Crystal, Space group, System, Functional, Remark, Result, experiment
zincblende CdS, -, -, DFT-r2SCAN, -, volume 25.4 Å³/atom, volume = 24.81 Å³/atom (diffraction)
InGaNAs, I212121, "substitutional Al on the In site, 1 of 8 replaced", PET-OMAD-S (machine-learned potential), -, substitutional energy -1.16 eV, -
4H-SiC, P63mc, "substitutional P on the Si site (site 1 of 2), 1 of 16 replaced", DFT-PBE, -, cell length a 3.092 Å; unit-cell edge length c 10.09 Å; average distance from the dopant site to its 4 nearest neighbors 1.845 Å; ΔV/V (per-atom volumes) -0.504 %, -
InGaSeTe, -, freestanding sheet, revTPSS, doubtful, electron affinity χ 4.48 eV, -
β-Ge3N4, -, "neutral H interstitial defect, 28-atom supercell, N-rich conditions", DFT-PBEsol, -, formation energy E_f 1.93 eV, -
As2Se3, P21/c, -, r2SCAN+D3(BJ), -, computed lowest direct bandgap 1.391 eV, "As2Se3 (phase not stated): smallest direct gap = 2.2 eV (single crystal, optical absorption and photoconduction)"
Al2Ni, C2/c, -, DFT-PBE, -, enthalpy of formation -0.36 eV atom⁻¹, -
ZnFeNiO4, Imma, "neutral vacancy on the O sublattice (next to 1 Fe, 2 Ni and 1 Zn), calculated in a cell of 28 atoms", DFT-PBE, -, average outward movement of the atoms coordinating the defect site 0.005 Å; greatest distance moved by any host atom 0.098 Å, -
(110)-oriented zincblende AlAs surface, -, d_slab = 6.1 Å, DFT-PBEsol, -, surface energy σ 0.86 J/m², -
ordered Hg0.5Cd0.5Se, -, "film with its surfaces parallel to the (11-20) planes, approximately 9 Å thick, with Te on the outermost Se sites", HSE03, -, computed band gap 1.72 eV, -
Bi2Sb2Te5Se, Cm, -, DFT (LDA), -, electron effective mass 0.12 m₀, -
(100)-oriented ordered W0.5Mo0.5Si2 surface, C2/m, d_slab = 11.7 Å, DFT (LDA), -, avg. NN distance r_NN 2.531 Å; slab thickness between the outermost nuclei 10.16 Å; minimum interatomic distance 2.489 Å, -
PdNiSi2, Pmn21, "neutral Si vacancy (site 1 of 2), 32-atom cell, from the pure elements", DFT-r2SCAN, -, formation energy E_f 1.12 eV, -
stishovite (SiO2), -, "(100) slab, d_slab = 8.5 Å", HSE06@PBE, -, E_vac − E_VBM 10.04 eV, SiO2 (amorphous): ionisation energy = 9.4 eV
Hf2ZrTiO8, Pm, "neutral Li interstitial defect, calculated in a cell of 24 atoms", DFT-PBE, doubtful, net μ_spin per cell 1 μ_B; largest local magnetic moment (spin contribution) 0.425 μ_B, -
GeSc2Te4, I-4m2, "substitutional Al on the Ge site, 1 of 5 replaced", DFT-PBEsol, -, substitutional energy -0.10 eV, -
zinc-blende AlP, F-43m, -, PET-OMat-S (machine-learned potential), -, bulk modulus B 82 GPa, bulk modulus = 95 GPa
CdHgSeTe, P3m1, "neutral vacancy on the Te sublattice, calculated in a cell of 36 atoms", DFT-HSE06, -, computed largest energy gap near the Fermi level 1.354 eV; computed highest occupied to lowest unoccupied eigenvalue gap 1.354 eV, -
Pt2Ni3, -, "(100) film, about 8 Å thick ({211} on the underlying cubic axes), with Pd for the outermost Pt", DFT-PBE, -, density of states N(E) averaged over approximately E_F ± 0.2 eV 1.639 states/eV per atom; spin polarization around the Fermi energy -77.43 %; largest local magnetic moment (spin contribution) 0.908 μ_B, -
HfWCN, P31m, -, PET-OMAD-S (machine-learned potential), -, "shear modulus (VRH average) 175.4 GPa; VRH-averaged elastic modulus E 436.3 GPa; maximum phonon frequency at Γ (simulation cell) 716.0 cm-1; E_mix (ref. HfWN2 and HfWC2, both P-6m2) -85.23 meV per atom", -
diamond-cubic Ge, Fd-3m, "(111) surface, 6.6 Å film, hydrogen-capped", DFT (LDA), -, electron affinity χ 3.29 eV, -
LiAlO2, P41212, -, PBEsol+D3(BJ), doubtful: it includes the strain energy of another functional's geometry, enthalpy of formation -2.75 eV atom⁻¹, "formation enthalpy = -1188.7 kJ/mol (γ, 298.15 K, solution calorimetry)"
LiPF6, R-3, "Nb substituting for P, 1 in 4", DFT (LDA), doubtful: it includes the strain energy of another functional's geometry, substitutional energy -3.01 eV, -
zinc-blende GaSb, F-43m, -, DFT-PBEsol, -, volume 28.5 Å³/atom, -